Ba1 Sb2 Se4 (Cc, monoclinic)
functional: r²SCAN+rVV10
mean atomic volume: 30 Å3/atom
expt.: Ba1 Sb2 Se4 (P21/c): volume = 29.31 Å³/atom (diffraction)

Ni6 Si1 Y12 (Im3̄, cubic)
functional: DFT-r2SCAN
mean atomic volume: 24 Å3/atom

Ag12 Al6 Ga1 (R3̄, rhombohedral)
functional: DFT-r2SCAN
mean atomic volume: 17 Å3/atom

Mn4CoRu3 (P4/mmm)
functional: DFT-r2SCAN
mean atomic volume: 13 Å3/atom

In1 Pd2 Pt1 (Pmmn, orthorhombic)
functional: DFT-r2SCAN
mean atomic volume: 16 Å3/atom

Al2 Cu1 Ru1 (P4/mmm, tetragonal)
functional: DFT-r2SCAN
mean atomic volume: 13 Å3/atom

Mn2 N8 Pt1 Sr8 (C2/m, monoclinic)
functional: DFT-r2SCAN
mean atomic volume: 19 Å3/atom

Pd4 Y1 (I4/m, tetragonal)
functional: DFT-r2SCAN
mean atomic volume: 17 Å3/atom

CrRh2 (Cmcm)
functional: DFT-r2SCAN
mean atomic volume: 14 Å3/atom

Ag3 Al1 La2 (Cm, monoclinic)
functional: DFT-r2SCAN
mean atomic volume: 24 Å3/atom

Ba2 Cu15 Pd2 (R3̄m, rhombohedral)
functional: DFT-r2SCAN
mean atomic volume: 15 Å3/atom

Ni2Rh3Pt (C2/m)
functional: DFT-r2SCAN
mean atomic volume: 13 Å3/atom

Cl6 K1 La1 Pu1 (P3̄1c, trigonal)
functional: r²SCAN+U
mean atomic volume: 34 Å3/atom

Ba5 Mg4 Si4 (I4/m, tetragonal)
functional: DFT-r2SCAN
mean atomic volume: 30 Å3/atom

CdRh2S4 (Fd-3m)
functional: DFT-r2SCAN
mean atomic volume: 19 Å3/atom

Mn2RhI6 (C2/m)
functional: r²SCAN+U+rVV10
mean atomic volume: 33 Å3/atom

Cu1 Fe4 La3 O15 Sr2 (R3̄m, rhombohedral)
functional: r²SCAN+U
mean atomic volume: 12 Å3/atom

H5 K2 Na3 (C2/m, monoclinic)
functional: DFT-r2SCAN
mean atomic volume: 17 Å3/atom

FeF4 (P212121)
functional: r²SCAN+U
mean atomic volume: 12 Å3/atom

Sc2AuGe (P21/m)
functional: DFT-r2SCAN
mean atomic volume: 20 Å3/atom

CaZnMn(AsO₄)₂(OH)·H₂O (P1, triclinic)
functional: r²SCAN+U
mean atomic volume: 10 Å3/atom

Cl1 Cs2 F3 H2 (Fmm2, orthorhombic)
functional: DFT-r2SCAN
mean atomic volume: 21 Å3/atom

Zr3Mn3Ge2Si (P-62m)
functional: DFT-r2SCAN
mean atomic volume: 17 Å3/atom

La3 Rh3 Te4 (I4̄3d, cubic)
functional: DFT-r2SCAN
mean atomic volume: 25 Å3/atom

Al1 Fe1 Hf1 (Imma, orthorhombic)
functional: DFT-r2SCAN
mean atomic volume: 16 Å3/atom

La2Rh2Ir5 (R-3m)
functional: DFT-r2SCAN
mean atomic volume: 18 Å3/atom

CoOs(NH₃)₆(SCN)₆ (P1̄, triclinic)
functional: r²SCAN+rVV10
mean atomic volume: 11 Å3/atom

O9 Sr3 Tc2 Zn1 (P3̄m1, trigonal)
functional: DFT-r2SCAN
mean atomic volume: 12 Å3/atom

Ag1 B2 F8 (C2/m, monoclinic)
functional: r²SCAN+rVV10
mean atomic volume: 11 Å3/atom

Hf1 Pt9 Zr2 (P4/mmm, tetragonal)
functional: DFT-r2SCAN
mean atomic volume: 16 Å3/atom

As1 F6 I2 (C2/m, monoclinic)
functional: r²SCAN+rVV10
mean atomic volume: 19 Å3/atom
expt.: volume = 19.58 Å³/atom (diffraction)

Ba2Pt3AuSi4 (P-4m2)
functional: DFT-r2SCAN
mean atomic volume: 20 Å3/atom